{"compound": "hexagonal lanthanum oxide", "observed": "band gap 5.5 eV (optical edge)", "method": "GW (G0W0 from PBE)", "calculated bandgap [eV]": 5.37}
{"compound": "SnSSe", "system": "two-dimensional crystal, bilayer, parallel stacking, Se over S", "method": "PBE0@PBE", "calculated bandgap [eV]": 2.06}
{"compound": "orthorhombic Fe2Co2PdPtNi2", "space_group": "Pmmm", "system": "1/1 SL", "method": "GGA-PBE", "calculated bandgap [eV]": 0.00}
{"compound": "orthorhombic ordered Hf0.25Zr0.25Ti0.5O2", "space_group": "C222", "method": "HSEsol", "calculated bandgap [eV]": 3.72}
{"compound": "PtNiSe2", "system": "two-dimensional crystal, 180°-twisted bilayer, Se-on-Se stacking", "method": "optB88-vdW", "calculated bandgap [eV]": 0.00}
{"compound": "monoclinic MgCdPbZnTe4", "space_group": "Cm", "system": "1/1 SL", "method": "rev-vdW-DF2", "calculated bandgap [eV]": 1.32}
{"compound": "orthorhombic TiTaC", "space_group": "Cmmm", "method": "GGA-PBE", "calculated bandgap [eV]": 0.00}
{"compound": "Zn3S2Se", "space_group": "R3", "method": "PBE0@PBE", "calculated bandgap [eV]": 3.68}
{"compound": "trigonal ordered Hf0.5Zr0.5SnS2Se2", "space_group": "P3m1", "system": "1/1 SL", "method": "HSE06@PBE", "calculated bandgap [eV]": 1.32}
{"compound": "tetragonal ordered Zn0.5Cd0.5O", "space_group": "P-4m2", "method": "HSE06", "calculated bandgap [eV]": 1.45}
{"compound": "trigonal ordered Hf0.5Zr0.5SSe", "space_group": "P3m1", "system": "1/1 SL", "method": "PBE+D3(BJ)", "calculated bandgap [eV]": 0.44}
{"compound": "rhombohedral ordered LiTa0.5Nb0.5O3", "space_group": "R3", "system": "2/2 SL", "method": "HSE06@PBE", "calculated bandgap [eV]": 5.45}
{"compound": "AlBNAs", "space_group": "P-6m2", "method": "LDA", "calculated bandgap [eV]": 0.00}
{"compound": "zinc-blende aluminum phosphide", "space_group": "F-43m", "observed": "band gap 2.45 eV (zincblende, 298 K, indirect)", "method": "LDA", "calculated bandgap [eV]": 1.41}
{"compound": "tetragonal bismuth oxychloride (BiOCl)", "space_group": "P4/nmm", "observed": "band gap 3.2 eV (approximate value)", "method": "LDA", "calculated bandgap [eV]": 2.53}
{"compound": "WMoSe4", "space_group": "P-6m2", "observed": "Mo0.5W0.5Se2 (monolayer, P63/mmc): optical gap 1.57 eV (monolayer, 300 K, photoluminescence)", "method": "GLLB-SC", "calculated bandgap [eV]": 1.23}